* Fe3Ni2 (space group I4/mmm): HSE06 calculated bandgap 0.00 eV
* Al6Si5 (space group R-3c): r2SCANh calculated lowest direct bandgap 1.481 eV
* tetragonal FLaO: PBEsol highest Γ-point phonon frequency of the simulation cell 533.2 cm-1
* MoSnTe6W (space group Cm): LDA density of states within about 0.2 eV of the Fermi energy 0.343 states/eV per atom
* Pb5Se4Te (space group C2/m): HSE06 formation energy -0.57 eV atom⁻¹
* Nb2O5 (space group C2/m): PBEsol volume per atom 17.7 A^3/atom; vs measured: volume 14.64 Å³/atom (diffraction)
* AlPtZr (space group P-62m): PET-OMAD-S (machine-learned potential) formation energy -1.05 eV atom⁻¹
* CoCuPd8 (space group Cmmm): PET-OMat-S (machine-learned potential) formation energy -0.01 eV atom⁻¹